Computed values

DFT (r2SCAN) gives SnPdTh (space group F-43m) (fixed ThNiSn cell) a calculated band gap of 0.4 eV.

DFT-LDA predicts that Heusler ScPd2In (space group Fm-3m) has a calculated band gap of 0.0 eV.

PBE0@PBE gives LiF2H (space group R-3m) a calculated band gap of 11.1 eV.

DFT (PBEsol) predicts that AlCo2Ir (space group Immm) (uniaxial strain ∥ [100]: -1.5%) has a calculated band gap of 0.0 eV.

AM05 gives perovskite-type NbRbO3 (space group Amm2) a calculated band gap of 2.0 eV.

HSE06@PBE predicts that Hf3SiO8 (space group Immm) (+1.6% uniaxial strain along [010]) has a calculated band gap of 4.6 eV.

hybrid DFT (HSE06) gives Si2N2O (space group Imm2) a calculated band gap of 6.2 eV.

DFT (PBEsol) predicts that Ga2ScN3 (space group P3m1) (fixed ScIn2N3 cell) has a calculated band gap of 0.9 eV.

hybrid DFT (HSE06) predicts that cubic InAgCs2Br6 has a calculated band gap of 1.3 eV. In experiments on it, the optical gap is 2.36 eV (powder, diffuse reflectance).

GW (G0W0@PBE) gives rock-salt LiCl (space group Fm-3m) (-1% biaxial strain in the (110) plane) a calculated band gap of 9.3 eV. When unstrained LiCl (Fm-3m) is measured, the band gap is 9.33 eV.

BLYP predicts that In4GaSbAs4 (space group I4mm) has a calculated band gap of 0.0 eV.

HSE06@PBE predicts that GaN (space group P63/mmc) has a calculated band gap of 2.2 eV. Experiment gives GaN (2H, P63mc) a band gap of 3.4 eV.